First-principles data

Within r2SCAN, α-PbBiVO5 (ε_[001] = -0.5%, uniaxial) (remark: without LO-TO splitting) is found to have a top optical phonon of 861 cm⁻¹.

Within PBEsol, SrCuPF [P4/nmm, #129] (constrained to the SrCuAsF lattice) (remark: without LO-TO splitting) is found to have a top optical phonon of 287 cm⁻¹.

ordered Bi2Te1.5S1.5 [Pmn2_1, #31] (under +1.5% shear between [010] and [100]) was studied in rVV10 (remark: without LO-TO splitting), where its top optical phonon equals 251 cm⁻¹.

Mo6PtAg [Pm-3, #200] was studied in PET-OMAD-S (machine-learned potential) (remark: without LO-TO splitting), where its top optical phonon equals 231 cm⁻¹.

Within PET-OMAD-S+D3(BJ) (machine-learned potential), ordered Ga0.75Al0.25N [R3m, #160] (remark: without LO-TO splitting) is found to have a top optical phonon of 774 cm⁻¹.

Y4PSb3 [Cmmm] was studied in PBEsol (remark: without LO-TO splitting), where its top optical phonon equals 234 cm⁻¹.

BaSrCuSb2 [Cmc2_1, #36] was studied in MACE-MPA-0 (machine-learned potential) (remark: without LO-TO splitting), where its top optical phonon equals 138 cm⁻¹.

Within r2SCAN, Fr3CsBr4I4 [Amm2, #38] (remark: without LO-TO splitting) is found to have a top optical phonon of 187 cm⁻¹.

Within r2SCAN, chlorargyrite (AgCl) (ε_[111] = -0.8%, uniaxial) (remark: without LO-TO splitting) is found to have a top optical phonon of 117 cm⁻¹. As measured, unstrained AgCl (Fm-3m) has a highest zone-centre phonon of 119 cm⁻¹ (25 K, far-infrared reflection).

Within HSE06, Al3NAs2 [P3m1, #156] (remark: without LO-TO splitting) is found to have a top optical phonon of 693 cm⁻¹.

Within PET-OMat-S (machine-learned potential), MoCuNi2 [I4/mmm, #139] (remark: without LO-TO splitting) is found to have a top optical phonon of 250 cm⁻¹.

Within SevenNet-l3i5+D3(BJ) (machine-learned potential), Li2TeF6 [P-31m, #162] (remark: without LO-TO splitting) is found to have a top optical phonon of 501 cm⁻¹.

ordered Mg0.75Zn0.25Se [P-43m, #215] was studied in PBEsol (remark: without LO-TO splitting), where its top optical phonon equals 305 cm⁻¹.

HfTeSe [C2/m, #12] was studied in r2SCAN+D3(BJ) (remark: without LO-TO splitting), where its top optical phonon equals 207 cm⁻¹.

Within r2SCAN, Cs2Zn2SnTe4 [C2/m, #12] (remark: without LO-TO splitting) is found to have a top optical phonon of 193 cm⁻¹.

Within PET-OMAD-S (machine-learned potential), LaAgSi [I4_1md, #109] (remark: without LO-TO splitting) is found to have a top optical phonon of 295 cm⁻¹.

Within r2SCAN, Ga5PAsSb3 [R3m] (+0.5% uniaxial strain along [11-20]) (remark: without LO-TO splitting) is found to have a top optical phonon of 345 cm⁻¹.

Within Hartree-Fock, Th3P4-type Zr3N4 (biaxial ε_∥ = -2%, (001) plane) (remark: without LO-TO splitting) is found to have a top optical phonon of 782 cm⁻¹.

NiP [Cmcm, #63] was studied in r2SCAN (remark: without LO-TO splitting), where its top optical phonon equals 314 cm⁻¹.

Within r2SCAN, RbLiGeF6 [P312, #149] (under +3.6% shear between [0001] and [1-100]) (remark: without LO-TO splitting) is found to have a top optical phonon of 613 cm⁻¹.

Within r2SCAN, Mg4STe3 [Cm] (-1% biaxial strain in the (001) plane) (remark: without LO-TO splitting) is found to have a top optical phonon of 332 cm⁻¹.

CrAl2 [P6/mmm, #191] was studied in r2SCAN (remark: without LO-TO splitting), where its top optical phonon equals 458 cm⁻¹.

Cu2InBSe4 [I-4, #82] was studied in PET-OMAD-S (machine-learned potential) (remark: without LO-TO splitting), where its top optical phonon equals 519 cm⁻¹.

Fr2RhF5 [P4/mmm, #123] (biaxial ε_∥ = -1%, (001) plane) was studied in PBEsol (remark: without LO-TO splitting), where its top optical phonon equals 503 cm⁻¹.